DFT results

- ordered Cd$_{0.4}$Zn$_{0.6}$S$_{0.8}$Se$_{0.2}$ (space group I$\bar{4}$m2, tetragonal), same cell size and shape as Mg$_{2}$Zn$_{3}$S$_{4}$Se: DFT (PBEsol) (remark: without LO-TO splitting) highest zone-center phonon frequency 325 cm⁻¹
- PbCl$_{4}$ (space group C2/c, monoclinic): PBEsol+D3(BJ) (remark: without LO-TO splitting) highest zone-center phonon frequency 322 cm⁻¹
- Bi$_{4}$Sb$_{2}$S$_{3}$ (space group P$\bar{3}$m1, trigonal): PET-OMAD-S+D3(BJ) (machine-learned potential) (remark: without LO-TO splitting) highest zone-center phonon frequency 228 cm⁻¹
- chalcopyrite ZnGeN$_{2}$, ε$_{biax}$ = +1% in the (001) plane, all other strains zero: DFT (PBEsol) (remark: without LO-TO splitting) highest zone-center phonon frequency 728 cm⁻¹ [experiment: unstrained ZnGeN2 (Pna21): highest zone-centre phonon 785.9 cm⁻¹ (single crystal, polarized micro-Raman)]
- La4Al2O (space group I4/mmm): HSE06 hybrid DFT (remark: without LO-TO splitting) highest zone-center phonon frequency 352 cm⁻¹
- Ta$_{2}$W$_{4}$Mo (space group R$\bar{3}$m, rhombohedral): EAM (force field) (remark: without LO-TO splitting) highest zone-center phonon frequency 218 cm⁻¹
- SbTe$_{5}$ (space group P2/m, monoclinic), ε$_{biax}$ = +3% in the (001) plane, all other strains zero: HSE06 hybrid DFT (remark: without LO-TO splitting) highest zone-center phonon frequency 158 cm⁻¹
- AgCuIn (space group I4mm), -4.5% biaxial strain in the (100) plane, other dimensions held: r2SCAN meta-GGA (remark: without LO-TO splitting) highest zone-center phonon frequency 188 cm⁻¹
- ordered NbGe$_{0.25}$Sn$_{0.75}$ (space group P$\bar{4}$3m, cubic): HSE06 hybrid DFT (remark: without LO-TO splitting) highest zone-center phonon frequency 260 cm⁻¹
- In$_{4}$Al$_{2}$PSb$_{5}$ (space group P3m1, trigonal), +1.5% biaxial strain parallel to (0001): PET-OMat-S (machine-learned potential) (remark: without LO-TO splitting) highest zone-center phonon frequency 306 cm⁻¹
- Ag$_{2}$ZnSnS$_{4}$ (space group I$\bar{4}$, tetragonal), pressure: 4 GPa: r2SCAN meta-GGA (remark: without LO-TO splitting) highest zone-center phonon frequency 365 cm⁻¹
- PtAl$_{4}$ (space group R$\bar{3}$m, rhombohedral): SevenNet-l3i5 (machine-learned potential) (remark: without LO-TO splitting) highest zone-center phonon frequency 383 cm⁻¹
- LiRuF$_{6}$ (space group R$\bar{3}$, rhombohedral): SevenNet-l3i5 (machine-learned potential) (remark: without LO-TO splitting) highest zone-center phonon frequency 633 cm⁻¹
- NbPt (space group P4/mmm, tetragonal), same cell size and shape as NbRh: HISS (remark: without LO-TO splitting) highest zone-center phonon frequency 240 cm⁻¹
- SrNiAuZn$_{2}$ (space group Cmcm, orthorhombic): MACE-MPA-0 (machine-learned potential) (remark: without LO-TO splitting) highest zone-center phonon frequency 190 cm⁻¹
- AgMg$_{2}$GaO$_{4}$ (space group I$\bar{4}$2m, tetragonal), sheared by +1.12% between the [001] and [100] axes: HSE06 hybrid DFT (remark: without LO-TO splitting) highest zone-center phonon frequency 657 cm⁻¹
- KAgZnS$_{2}$ (space group P2/c, monoclinic): r2SCAN meta-GGA (remark: without LO-TO splitting) highest zone-center phonon frequency 322 cm⁻¹
- Mg$_{2}$GeO$_{4}$ (space group Imma, orthorhombic), [001] axis strained uniaxially by +2%: HISS (remark: without LO-TO splitting) highest zone-center phonon frequency 843 cm⁻¹ [experiment: unstrained Mg2GeO4 (Fd-3m): highest zone-centre phonon 777 cm⁻¹ (powder, Raman)]
- LaSeCl (space group Pmmn, orthorhombic): r2SCAN+D3(BJ) (remark: without LO-TO splitting) highest zone-center phonon frequency 202 cm⁻¹
- SrO$_{2}$ (space group Immm, orthorhombic), same cell size and shape as CaO$_{2}$: HISS (remark: without LO-TO splitting) highest zone-center phonon frequency 1085 cm⁻¹ [experiment: unstrained SrO2 (I4/mmm): highest zone-centre phonon 865 cm⁻¹ (powder, Raman)]
- WMo$_{2}$ (space group P$\bar{1}$, triclinic), -3% biaxial strain parallel to (010): r2SCAN meta-GGA (remark: without LO-TO splitting) highest zone-center phonon frequency 282 cm⁻¹
- Hf$_{3}$S$_{5}$Se (space group Cm, monoclinic): rVV10 (remark: without LO-TO splitting) highest zone-center phonon frequency 317 cm⁻¹
- CaPd$_{3}$ZnAl (space group P2/m, monoclinic), same cell size and shape as CaNi$_{3}$ZnAl: DFT (PBEsol) (remark: without LO-TO splitting) highest zone-center phonon frequency 432 cm⁻¹
- Ti$_{2}$W$_{3}$ (space group R$\bar{3}$m, rhombohedral), ε$_{biax}$ = +3% in the (0001) plane, all other strains zero: r2SCAN meta-GGA (remark: without LO-TO splitting) highest zone-center phonon frequency 255 cm⁻¹
- ZrMg$_{2}$Ga (space group I4/mmm, tetragonal), same cell size and shape as ZrIn$_{2}$Ga: HSE06 hybrid DFT (remark: without LO-TO splitting) highest zone-center phonon frequency 286 cm⁻¹
- BeMn$_{4}$Se$_{2}$Te$_{3}$ (space group Cm, monoclinic): r2SCAN meta-GGA (remark: not the ground state; without LO-TO splitting) highest zone-center phonon frequency 452 cm⁻¹
- ordered BBr$_{0.5}$I$_{2.5}$ (space group Pm, monoclinic), pressure: 2 GPa: PET-OMat-S+D3(BJ) (machine-learned potential) (remark: without LO-TO splitting) highest zone-center phonon frequency 748 cm⁻¹
- AcTlSe$_{2}$ (space group R$\bar{3}$m, rhombohedral): DFT (PBEsol) (remark: without LO-TO splitting) highest zone-center phonon frequency 138 cm⁻¹
- NaMg$_{2}$AlS$_{4}$ (space group I$\bar{4}$2m, tetragonal), +2.4% biaxial strain parallel to (100): r2SCAN meta-GGA (remark: without LO-TO splitting) highest zone-center phonon frequency 431 cm⁻¹
- Zr$_{2}$Mo$_{3}$Ir (space group R$\bar{3}$m, rhombohedral): HSE06 hybrid DFT (remark: without LO-TO splitting) highest zone-center phonon frequency 299 cm⁻¹
- monoclinic Cu2GeS3 (space group Cc), +1.6% uniaxial strain along [001], other dimensions held: r2SCAN meta-GGA (remark: without LO-TO splitting) highest zone-center phonon frequency 391 cm⁻¹
- Pb2SrHf2O7 (space group I4/mmm): HSE06 hybrid DFT (remark: without LO-TO splitting) highest zone-center phonon frequency 749 cm⁻¹